Simulation summary

Fe2SBr2 [F222, orthorhombic]
functional: r²SCAN+rVV10
E_form: -0.57 eV/atom

GaTiN2 [P3m1, trigonal]
functional: r²SCAN
remark: the magnetic order is undecided
net magnetization: 0.01 μ_B/atom

aluminum arsenate [Cmmm, orthorhombic]
functional: SCAN
atomic volume: 8.9 Å3/atom
lab value: AlAsO4 (P3121): volume = 13.68 Å³/atom (diffraction)

(1 0 0) LiGaSiSe4 surface [I222, orthorhombic]
functional: r²SCAN
surface energy γ: 0.06 J/m²

BaMnO2 [Pna21, orthorhombic]
functional: r²SCAN
net magnetization: 0.00 μ_B/atom

SrCaCrTiO6 [C2/c, monoclinic]
functional: r²SCAN+U
shear modulus of elasticity: 107 GPa
modulus of elasticity in tension: 270 GPa

RbAgSnBi2 [Pnma]
functional: r²SCAN+rVV10
net magnetization: 0.00 μ_B/atom

VSi2B2O8 [P-3]
functional: r²SCAN+U
E_form: -2.78 eV/atom